DFT results

Compound & Symmetry & System & observed & Theory & Remark & Highest optical phonon frequency at Γ [cm^-1] \\
\hline
Al$_{3}$N$_{2}$Sb & P3m1 & - & - & PET-OMAD-S (machine-learned potential) & without LO-TO splitting & 703 \\
NbVFe & Imma & -1.2% biaxial strain in the (010) plane & - & PET-OMat-S (machine-learned potential) & without LO-TO splitting & 369 \\
wolframite indium niobate & - & [100], [010] shear strain component = +1.5% & unstrained InNbO4 (P2/c): highest zone-centre phonon 817 cm⁻¹ (powder, Raman spectroscopy) & CAM-B3LYP & without LO-TO splitting & 839 \\
TiSnS$_{4}$ & P3m1 & biaxially strained by -1% in the (0001) plane & - & r2SCAN+D3(BJ) & without LO-TO splitting & 388 \\
ordered Si$_{0.125}$Ge$_{0.875}$ & P-4m2 & under uniaxial strain of -1% in the [110] direction & - & HSE06 & without LO-TO splitting & 406 \\
Au$_{3}$Ag & Pmm2 & pressure: 3 GPa & - & PBEsol & without LO-TO splitting & 168 \\
In$_{6}$WO$_{12}$ & R-3 & - & - & r2SCAN & without LO-TO splitting & 819 \\
CoSn & P2$_{1}$/m & lattice parameters set to AuSn values & - & HSE06 & without LO-TO splitting & 147 \\
ordered Cs$_{0.5}$Rb$_{0.5}$LiZnO$_{2}$ & C222 & under uniaxial strain of +2% in the [001] direction & - & r2SCAN & without LO-TO splitting & 557 \\
A-lanthanum oxide & - & under uniaxial strain of +3% in the [11-20] direction & unstrained La2O3 (P-3m1): highest zone-centre phonon 408 cm⁻¹ (single crystal, Raman spectroscopy) & r2SCAN & without LO-TO splitting & 443 \\
elpasolite CLYB & - & - & - & PBEsol & without LO-TO splitting & 228 \\
Cs$_{2}$AlH$_{5}$ & P4/mmm & - & - & LDA & without LO-TO splitting & 1484 \\
ordered AgGaS$_{0.5}$Te$_{1.5}$ & C2 & pressure: 3 GPa & - & PET-MAD-S 1.6 (machine-learned potential) & without LO-TO splitting & 334 \\
BaLa$_{2}$Pt & R3m & - & - & HSE12s & without LO-TO splitting & 125 \\
ScHfP2 & P4/mmm & - & - & HSE06 & without LO-TO splitting & 364 \\
TiO2-II & Pbcn & +2.4% uniaxial strain along [010] & unstrained TiO2 (rutile, P42/mnm): highest zone-centre phonon 826 cm⁻¹ (B2g, highest Raman-active mode) & r2SCAN+D3(BJ)-ATM & without LO-TO splitting & 823 \\
Hg5S3Te2 & I-4m2 & - & - & PET-MAD-S 1.6 (machine-learned potential) & without LO-TO splitting & 244 \\
GaAl5N4P2 & P3m1 & at 1.5 GPa & - & PBEsol & without LO-TO splitting & 716 \\
LiTiIrSn & F-43m & lattice parameters set to LiHfIrSn values & - & r2SCAN & without LO-TO splitting & 365 \\
ordered InP$_{0.6}$Sb$_{0.4}$ & R3m & - & - & PBEsol & without LO-TO splitting & 307 \\
Ba$_{2}$HgO$_{2}$Cl$_{2}$ & C2/m & lattice parameters set to Sr$_{2}$HgO$_{2}$Cl$_{2}$ values & - & PBEsol & without LO-TO splitting & 618 \\
Al$_{2}$BNP$_{2}$ & Cm & - & - & HSE06 & without LO-TO splitting & 873 \\
SrZn$_{2}$F$_{6}$ & P-31m & under uniaxial strain of +2% in the [1-100] direction & - & r2SCAN & without LO-TO splitting & 448 \\
ZnCu$_{3}$ & Fm-3m & - & - & PBEsol & without LO-TO splitting & 232 \\